Simulation summary

revPBE+D3 run on half-Heusler NiMnSb (remark: D3 may have made this false) finished: longitudinal sound velocity = 5.00 km s⁻¹, transverse sound velocity vt = 2.65 km s⁻¹, TD = 346 K; vs experiment: Debye temperature = 312 K (bulk, from wave vector dependent scattering, inelastic neutron scattering)
r2SCAN meta-GGA run on ZnErCsSe₃ in Cmcm finished: V/N = 30.0 Å3/atom; vs experiment: volume = 29.45 Å³/atom (153 K, diffraction)